First-principles data

Within LC-ωPBE, a Ge substitutional on Pb (GePb) in pyrite-type PbO2 (with 12.5% germanium) (remark: doubtful) is found to have a calculated largest energy gap near the Fermi level of 4.700 eV and a calculated energy separation between the highest filled and lowest empty states of 4.700 eV. When undoped PbO2 (β, P42/mnm) is measured, the optical gap is 1.7 eV.
Within HSE06 hybrid DFT, a Ga substitutional on Tl (GaTl) in AuTlBr4 [No. 12] (with 20% gallium) is found to have a calculated largest energy gap near the Fermi level of 1.488 eV and a calculated energy separation between the highest filled and lowest empty states of 1.488 eV.
Within LAK, a Pb substitutional on Ge (PbGe) (site 1 of 2) in BeCdGe2P4 [No. 82] (1/10 substitution) is found to have a calculated largest energy gap near the Fermi level of 1.311 eV and a calculated energy separation between the highest filled and lowest empty states of 1.311 eV.
Pb substituting for Sn (next to 6 Se) in HfSnS2Se2 [P3m1] (1 in 8) was studied in SOGGA11 (remark: doubtful), where its calculated largest energy gap near the Fermi level equals 0.259 eV.
Within DFT (PBEsol), a neutral As-on-In antisite (AsIn) (site 4 of 7) in In7P4As3 [No. 8] (42-atom supercell) is found to have a calculated largest energy gap near the Fermi level of 0.316 eV and a calculated energy separation between the highest filled and lowest empty states of 0.316 eV.
BaCa2MgSe4 [No. 63] was studied in HSE06 hybrid DFT, where its calculated largest energy gap near the Fermi level equals 2.812 eV and its calculated energy separation between the highest filled and lowest empty states equals 2.812 eV.
Within HSE06+D3(BJ), a N substitutional on S (NS) (site 6 of 8) in TiSn3S8 [No. 156] (1/24 substitution) is found to have a calculated largest energy gap near the Fermi level of 1.405 eV, a calculated energy separation between the highest filled and lowest empty states of 1.405 eV, a total spin moment ms of the cell of 1 μ_B and a maximum local spin moment of 0.595 μ_B.
A Ge substitutional on Ga (GeGa) (site 3 of 3) in ordered Ga0.75Al0.25P0.5Sb0.5 [No. 6] (1/12 substitution) was studied in N12, where its calculated largest energy gap near the Fermi level equals 0.222 eV and its calculated energy separation between the highest filled and lowest empty states equals 0.000 eV.
Cd2SnBr6 [No. 12] was studied in DFT-LDA, where its calculated largest energy gap near the Fermi level equals 2.120 eV and its calculated energy separation between the highest filled and lowest empty states equals 2.120 eV.
Within r2SCAN meta-GGA, Ta2O5 [Cmmm] is found to have a calculated largest energy gap near the Fermi level of 2.638 eV and a calculated energy separation between the highest filled and lowest empty states of 2.638 eV. Experimentally, Ta2O5 (phase not stated) has a band gap of 4.0 eV (n-type).
H4CdCN2OCl2 [No. 2] was studied in DFT-LDA, where its calculated largest energy gap near the Fermi level equals 3.096 eV and its calculated energy separation between the highest filled and lowest empty states equals 3.096 eV.
CaBiS2Cl [C2/m] was studied in HSE06 hybrid DFT, where its calculated largest energy gap near the Fermi level equals 2.898 eV and its calculated energy separation between the highest filled and lowest empty states equals 2.898 eV.
An Al substitutional on B (AlB) in chalcopyrite CuBS2 (1/10 substitution) was studied in r2SCAN meta-GGA, where its calculated largest energy gap near the Fermi level equals 2.022 eV and its calculated energy separation between the highest filled and lowest empty states equals 2.022 eV. In experiments on undoped CuBS2 (I-42d), the band gap is 3.61 eV (powder, UV-Vis diffuse reflectance).
Within DFT-LDA, Sc3InS6 [No. 146] is found to have a calculated largest energy gap near the Fermi level of 1.298 eV and a calculated energy separation between the highest filled and lowest empty states of 1.298 eV.
Zn substituting for Cd in CdAlSbTe [R3m] (1 in 7) was studied in HSE06 hybrid DFT, where its calculated largest energy gap near the Fermi level equals 1.750 eV and its calculated energy separation between the highest filled and lowest empty states equals 1.750 eV.
A Si substitutional on Cu (SiCu) in 2H-YCuO2 [No. 194] (1/8 substitution) was studied in HSE06 hybrid DFT, where its calculated largest energy gap near the Fermi level equals 0.877 eV, its calculated energy separation between the highest filled and lowest empty states equals 0.877 eV, its total spin moment ms of the cell equals 1 μ_B and its maximum local spin moment equals 0.080 μ_B. Experimentally, undoped YCuO2 (phase not stated) has an optical gap of 3.5 eV.
Within HSE06 hybrid DFT, a neutral Y-on-Sc antisite (YSc) in YScAlInN4 [No. 10] (32-atom supercell) is found to have a calculated largest energy gap near the Fermi level of 2.545 eV and a calculated energy separation between the highest filled and lowest empty states of 2.545 eV.
Within HSE06 hybrid DFT, a Nb substitutional on Ge (NbGe) in ZnGeO3 ilmenite (with 12.5% niobium) is found to have a calculated largest energy gap near the Fermi level of 3.438 eV, a calculated energy separation between the highest filled and lowest empty states of 0.990 eV, a total spin moment ms of the cell of 1 μ_B and a maximum local spin moment of 0.552 μ_B.
Within rVV10, O2I [No. 14] is found to have a calculated largest energy gap near the Fermi level of 1.181 eV and a calculated energy separation between the highest filled and lowest empty states of 1.181 eV.
Within B1WC, a neutral Pt vacancy (VPt) in SrPtO3 [No. 63] (30-atom supercell) is found to have a calculated largest energy gap near the Fermi level of 0.745 eV, a calculated energy separation between the highest filled and lowest empty states of 0.000 eV, a total spin moment ms of the cell of 2 μ_B and a maximum local spin moment of 0.337 μ_B.
Within r2SCAN+D3(BJ)-ATM, a neutral P-on-As antisite (PAs) (site 2 of 5) in ordered GaP0.375As0.625 [No. 8] (32-atom supercell) is found to have a calculated largest energy gap near the Fermi level of 1.544 eV and a calculated energy separation between the highest filled and lowest empty states of 1.544 eV.
A Ge substitutional on Cd (GeCd) in chalcopyrite CdSiAs2 (1/10 substitution) was studied in DD-r2SCANH, where its calculated largest energy gap near the Fermi level equals 0.790 eV and its calculated energy separation between the highest filled and lowest empty states equals 0.790 eV. Experimentally, undoped CdSiAs2 (chalcopyrite, I-42d) has a band gap of 1.6 eV (298 K).
Within HSE06+D3(BJ), a neutral Ga vacancy (VGa) (site 2 of 3) in ordered In0.625Ga0.375Se0.5S0.5 [No. 156] (48-atom supercell) is found to have a calculated largest energy gap near the Fermi level of 0.248 eV, a calculated energy separation between the highest filled and lowest empty states of 0.000 eV, a total spin moment ms of the cell of 1 μ_B and a maximum local spin moment of 0.108 μ_B.
Within r2SCAN meta-GGA, an In substitutional on Al (InAl) (site 1 of 3) in Ga3Al3P4Sb2 [No. 8] (1/9 substitution) is found to have a calculated largest energy gap near the Fermi level of 1.127 eV and a calculated energy separation between the highest filled and lowest empty states of 1.127 eV.